Simulation summary

| compound | symmetry | system | method | result | experimental value |
|---|---|---|---|---|---|
| Cr1 Mg2 O8 P2 | P2$_{1}$/c | - | r²SCAN+U | maximum local magnetic moment 3.19 μB; saturation magnetic polarisation J$_{s}$ 0.00 T; energy gain of the FM state over the most stable alternative spin configuration -2 meV per magnetic atom | - |
| LiMgF3 | R-3 | - | PBE0 | calculated E$_{g}$ 10.68 eV | - |
| zirconium rhodium oxide Zr$_{3}$RhO | Cmcm | - | r2SCAN | enthalpy of formation -1.55 eV/atom | - |
| nickel uranium oxide Ni$_{3}$UO$_{6}$ | Cmc2$_{1}$ | - | r²SCAN+rVV10 | enthalpy of formation -1.98 eV/atom | - |
| ZrSe2S | P21/m | - | HSE06 | calculated E$_{g}$ 1.36 eV | - |
| S1 Se1 U1 | P-62m | - | r2SCAN | maximum local magnetic moment 1.94 μB; saturation magnetic polarisation J$_{s}$ 0.00 T; unsigned degree of spin polarisation at E$_{F}$ 0.0 %; energy gain of the FM state over the most stable alternative spin configuration -31 meV per magnetic atom | S1 Se1 U1 (Pnma): saturation moment per atom = 0.5 μB (magnetisation) |
| bismuth iron oxide BiFeO$_{3}$ | Cm | - | r²SCAN+U | enthalpy of formation -1.40 eV/atom | - |
| intermetallic U$_{3}$IrHg$_{5}$ | P-62m | - | PBE | maximum local magnetic moment 2.38 μB; unsigned degree of spin polarisation at E$_{F}$ 34 % | - |
| zinc rhodium fluoride ZnRhF$_{7}$ | Imma | - | PBE | volume per atom 17.2 A^3/atom | - |
| barium yttrium bismuth oxide Ba$_{2}$YBiO$_{6}$ | R-3 | - | r2SCAN | calculated band gap volume deformation potential -7.61 eV; band gap pressure coefficient 59.9 meV per GPa; calculated volume deformation potential of the minimum direct band gap -7.61 eV | - |
| As3 K6 O1 Tc1 | P6$_{3}$mc | - | r2SCAN | ρ 2.94 g cm⁻³; energy above the convex hull of competing phases 44 meV/atom; E$_{coh}$ per atom 2.77 eV/atom; DOS at the Fermi level 0.35 per eV per atom | - |
| zinc iron oxide ZnFeO$_{2}$ | C2/m | - | r²SCAN+U | enthalpy of formation -1.50 eV/atom | - |
| intermetallic ThCo$_{2}$ | Cmmm | - | r2SCAN | volume per atom 18.6 A^3/atom | - |
| intermetallic YOsGa | Pnma | - | r2SCAN | shear modulus 37 GPa; E 101 GPa | - |
| Cl1 H1 Mg1 O1 | R3m | - | rev-vdW-DF2 | volume per atom 12.8 A^3/atom | - |
| monoclinic LiYO$_{2}$ | - | - | r2SCAN | shear modulus 50 GPa; E 132 GPa | - |
| lutetium tantalum oxide LuTaO$_{4}$ | P2$_{1}$ | - | r²SCANh | volume per atom 11.1 A^3/atom | LuTaO4 (P2/c): volume = 11.92 Å³/atom (diffraction) |
| bismuth iridium fluoride BiIrF$_{6}$ | R-3 | - | r2SCAN | ρ 7.15 g cm⁻³; energy above the convex hull of competing phases 54 meV/atom | - |
| O3 Si1 V1 | R3c | - | r²SCAN+U | enthalpy of formation -2.44 eV/atom | - |
| potassium palladium chloride K$_{10}$Pd$_{5}$Cl$_{24}$ | P4mm | - | HSEsol | calculated E$_{g}$ 1.90 eV | - |
| manganese osmium fluoride MnOsF$_{6}$ | P-1 | - | r2SCAN | net magnetic moment μ 0.38 Bohr magnetons per atom | - |
| intermetallic AgCd | Fd-3m | - | r2SCAN | enthalpy of formation -0.03 eV/atom | AgCd (Pm-3m): formation enthalpy = -18 kJ/mol |
| V6Ni16Si7 | Fm-3m | - | r2SCAN | calculated E$_{g}$ 0.00 eV | - |
| As2 S3 | P6$_{3}$cm | - | r²SCAN+rVV10 | ρ 3.20 g cm⁻³; energy above the convex hull of competing phases 26 meV/atom; E$_{coh}$ per atom 3.20 eV/atom | As2 S3 (orpiment, P21/c): density = 3.48 g/cm³ (specific gravity); As2 S3 (phase not stated): cohesive energy = 3.32 eV per atom (heats of formation) |
| intermetallic Cr$_{2}$Al | I4/mmm | - | r2SCAN | volume per atom 13.4 A^3/atom | - |
| sodium vanadium tungsten oxide NaVWO$_{6}$ | P3 | - | r2SCAN | enthalpy of formation -2.38 eV/atom | - |
| zinc palladium fluoride ZnPdF$_{6}$ | R-3 | compare: mixture | PBE | volume per atom (PBE) 13.10 A^3/atom; formation energy ΔE$_{f}$ at the Perdew–Burke–Ernzerhof level -1.668 eV/atom | volume = 12.10 Å³/atom (diffraction) |
| Cl2 I1 Na3 | C2/c | - | PBE | shear modulus 4.4 GPa; E 12 GPa | - |
| marcasite-type NaO$_{2}$ | - | - | r²SCAN+rVV10 | volume per atom 12.8 A^3/atom | volume = 13.53 Å³/atom (diffraction) |
| lead magnesium fluoride PbMgF$_{6}$ | R-3 | - | PBE | ρ 4.67 g cm⁻³; energy above the convex hull of competing phases -49 meV/atom; E$_{coh}$ per atom 3.94 eV/atom | - |
| Br2 Nb1 S2 Tc1 | Imm2 | - | r2SCAN | net magnetic moment μ 0.00 Bohr magnetons per atom | - |
| gadolinium nickel germanide GdNi$_{2}$Ge$_{2}$ | I4/mmm | - | r2SCAN | maximum local magnetic moment 7.12 μB; saturation magnetic polarisation J$_{s}$ 0.00 T; unsigned degree of spin polarisation at E$_{F}$ 0.0 %; energy gain of the FM state over the most stable alternative spin configuration -8 meV per magnetic atom | - |